First-principles data

## Ba2CaWO6 (C2/m), -2% uniaxial strain along [001]
DFT (r2SCAN) results
static dielectric constant: 27

## KYIn₂Br₆ (R3, No. 146)
DFT-PBEsol results
static dielectric constant: 11

## GeO2 (Pna21)
DFT (r2SCAN) results
static dielectric constant: 5
measured: GeO2 (P42/mnm): static permittivity 14.5 (single crystal, in the basal plane, infrared reflectance)

## Sn2OFBr (Cmme), +5.4% shear strain between [010] and [001]
DFT-PBEsol results
static dielectric constant: 48

## Li₃H₃I₂ClBr₃ (Cm, No. 8), +1% (001) biaxial strain
DFT (r2SCAN) results
static dielectric constant: 5

## Cs₄ZnP₂ (R-3m, No. 166), +0.8% (0001) biaxial strain
DFT (r2SCAN) results
static dielectric constant: 9

## β-NaFeO2-type zinc germanium nitride, +1.5% (001) biaxial strain
DFT-PBEsol results
static dielectric constant: 11

## BaSBr (Immm)
DFT-PBEsol results
static dielectric constant: 7

## rock-salt SrO (Fm-3m)
DFT-PBEsol results
static dielectric constant: 20
measured: static permittivity 13.3 (273 K, dielectric measurement at 2 MHz)

## Rb2CdF4 (I4/mmm), -0.8% biaxial strain in the (001) plane
DFT-PBEsol results
static dielectric constant: 14

## Na₂InAlSe₃S (P1, No. 1)
DFT (r2SCAN) results
static dielectric constant: 8

## BaInAlTe₄ (P4/nbm, No. 125)
DFT (r2SCAN) results
static dielectric constant: 10

## Ru3As7P5 (P1), +1% uniaxial strain along [010]
DFT-PBEsol results
remark: doubtful
static dielectric constant: 26

## ZnIn₃AsTe₄ (P1, No. 1)
DFT (r2SCAN) results
remark: doubtful
static dielectric constant: 12

## AlSbO₄ (aluminum antimonate) (P2/c, No. 13)
DFT-PBEsol results
static dielectric constant: 12
measured: AlSbO4 (P42/mnm): static permittivity 6.3 (ceramic, at 4 GHz)

## B3 beryllium telluride, under +6.75% shear between [110] and [001]
DFT-PBEsol results
static dielectric constant: 9

## CsBaN₃O₆ (R3, No. 146), cell parameters taken from CsCaN₃O₆
r2SCAN+D4 results
static dielectric constant: 6

## La₄SeS₃F₄ (Fmm2, No. 42)
DFT (r2SCAN) results
static dielectric constant: 18

## RaTe₃ (P-42₁m, No. 113)
DFT-PBEsol results
remark: doubtful
static dielectric constant: 53

## BiInS3 (P21/m)
DFT-PBEsol results
static dielectric constant: 33

## orthorhombic lanthanum yttrium oxide, +1.2% (001) biaxial strain
DFT (r2SCAN) results
static dielectric constant: 37
measured: LaYO3 (Pnma): static permittivity 29 (film, La2O3 and Y2O3 combined 1:1)

## Na₂La₄Ta₂S₁₁O (P1, No. 1), at a pressure of 4.5 GPa
DFT-PBEsol results
remark: doubtful
static dielectric constant: 26

## MgZn₇S₆O₂ (P3m1, No. 156)
DFT (r2SCAN) results
static dielectric constant: 9

## ordered Sr₀.₅Ca₀.₅O (P4/mmm, No. 123)
DFT-PBEsol results
static dielectric constant: 30

## delafossite copper gallium oxide, at a pressure of 5 GPa
DFT-PBEsol results
static dielectric constant: 10

## K₂CaCl₄ (C2/m, No. 12), +1% (010) biaxial strain
DFT-PBEsol results
static dielectric constant: 7

## K₂MgSnSe₄ (I-4, No. 82)
DFT-PBEsol results
static dielectric constant: 12

## Ca₃Al₂Se₆ (R3, No. 146)
DFT (r2SCAN) results
static dielectric constant: 9

## RbBa2TaO5 (Immm), +0.8% biaxial strain in the (010) plane
r2SCAN+D3(BJ) results
static dielectric constant: 54

## CsK₂Br₃ (I4/mmm, No. 139)
DFT (r2SCAN) results
static dielectric constant: 6

## Zn₃Al₂S₅Se (R3, No. 146), -1.5% (0001) biaxial strain
DFT (r2SCAN) results
static dielectric constant: 8

## SiO₂ (silicon dioxide) (C2, No. 5), ε_[100] = +1.5%, uniaxial
DFT-PBEsol results
static dielectric constant: 3
measured: unstrained SiO2 (amorphous): static permittivity 3.9 (298 K)